gamma-AlTi (space group No. 123), 1 + 1 superlattice by DFT (PBE) -> density of states within about 0.4 eV of the Fermi level 0.891 states/eV per atom, Drude plasma energy (mean over directions) 4.835 eV, Drude plasma energy (in the basal plane) 5.006 eV, Drude plasma energy (along c) 4.472 eV, resistivity times mean free path, ρλ (mean over directions) 8.833 10⁻¹⁶ Ω m², resistivity times mean free path, ρλ (in the basal plane) 8.233 10⁻¹⁶ Ω m²
AlB2-type ScB2 (space group P6/mmm) by DFT (PBEsol) -> density of states within about 0.4 eV of the Fermi level 0.292 states/eV per atom, shear modulus (Hill average) 203.8 GPa, Young's modulus (Hill average) 456.7 GPa, elastic constant C11 514.9 GPa, elastic constant C12 52.79 GPa, elastic constant C13 72.77 GPa [expt.: Young's modulus = 480 GPa (experiment quoted from Levchenko et al.)]
Nb by DFT (r2SCAN) -> density of states within about 0.4 eV of the Fermi level 1.299 states/eV per atom
cubic Lu$_{3}$LaS$_{4}$ (space group No. 221) by DFT (PBEsol) -> density of states within about 0.4 eV of the Fermi level 0.435 states/eV per atom, shear modulus (Hill average) 42.58 GPa, Young's modulus (Hill average) 112.5 GPa, highest zone-centre vibration of the computed cell 360.6 cm⁻¹, energy of mixing from LaS and LuS in the Fm-3m structure 81.53 meV/atom, Poisson's ratio (Hill average) 0.321
CsCl-type RuSi by DFT (PBE) -> density of states within about 0.4 eV of the Fermi level 0.152 states/eV per atom
HfMg2B6 (space group R-3m) by DFT (PBE) -> density of states within about 0.4 eV of the Fermi level 0.231 states/eV per atom, energy of mixing from MgB2 and HfB2 in the P6/mmm structure 64.88 meV/atom
trigonal Ga$_{3}$Ru$_{2}$Ni (space group No. 164) by DFT (LDA) -> density of states within about 0.4 eV of the Fermi level 0.287 states/eV per atom
SnGe (space group F-43m) by WC -> density of states within about 0.4 eV of the Fermi level 0.061 states/eV per atom